HSE gives Ru₂Pt [P6̄m2] an average volume per atom of 13.9 Å³ per atom.
EAM (force field) predicts that WCu₅ [R32] (remark: without LO-TO splitting) has an ω_max(Γ) of 255 cm-1.
MACE-MPA-0 (machine-learned potential) predicts that NaSbS [P2₁/m] has an E_f of -0.61 eV per atom.
GGA-PBEsol predicts that half-Heusler TiPtGe [F-43m] (remark: doubtful) has a mean electronic dielectric constant ε∞ of 19.17 and a polarization-averaged long-wavelength refractive index of 4.378.
HISS gives YPt2Zn [P4/mmm] an average volume per atom of 17.4 Å³ per atom.
HSE gives Ba₂GeTe₄ [P2₁/m] a lattice parameter along the a axis of 7.760 angstrom, a lattice constant b of 7.668 angstrom, a c of 9.580 angstrom, a D_calc of 5.259 g/cc, a ⟨dNN⟩ of 2.840 angstrom and an angle β between the conventional lattice vectors a and c of 108.2 °.
GGA-PBEsol predicts that SrGa2Se2Te2 [Cccm] has a lowest zone-centre optic mode frequency (negative when imaginary) of 36.42 cm-1.
r2SCAN+SOC predicts that Ta₂TiV₂N₅ [P3m1] has an average volume per atom of 9.7 Å³ per atom.
GGA-PBEsol gives Cs₂GeClBr₅ [I4mm] (remark: doubtful) a static k value of 6.8.
r2SCAN+rVV10 gives Hf₄InC₂Se [P6̄m2] an average volume per atom of 16.6 Å³ per atom.
optB88-vdW predicts that D03 Fe₃Ge (+2.4% uniaxial strain along [111]) has an average volume per atom of 11.8 Å³ per atom. Measurements on unstrained Fe3Ge (P63/mmc) find a volume of 12.21 Å³/atom (diffraction).
DFT-LDA gives rhombohedral potassium niobium oxide a calculated Eg (direct) of 3.238 eV.